According to PET-OMAD-S+D3(BJ) (machine-learned potential), zinc-blende aluminum antimonide has a cell volume per atom of 28 Å3/atom. In experiments on AlSb (F-43m), the volume is 28.86 Å³/atom (diffraction). According to PET-MAD-S 1.6 (machine-learned potential), the hafnium zirconium titanium nitride HfZrTi6N8 (space group P2/m) has a cell volume per atom of 10 Å3/atom. According to SevenNet-0 (machine-learned potential), Al2In2BP5 (space group Cm) has a cell volume per atom of 21 Å3/atom. According to SevenNet-l3i5 (machine-learned potential), N-phase sodium niobate has a cell volume per atom of 13 Å3/atom. In experiments on NaNbO3 (R3c), the volume is 11.93 Å³/atom (84 K, diffraction). According to GGA-PBEsol, intermetallic Y2PtPdBi2 (space group R3m) has a cell volume per atom of 24 Å3/atom. At the PET-OMAD-S (machine-learned potential) level, intermetallic WSn2 (space group P6222) shows a cell volume per atom of 19 Å3/atom. At the MACE-MPA-0 (machine-learned potential) level, lanthanum yttrium oxide (space group P21/m) shows a cell volume per atom of 15 Å3/atom. According to GGA-PBEsol, In2GaTe2Se (space group P3m1) has a cell volume per atom of 26 Å3/atom.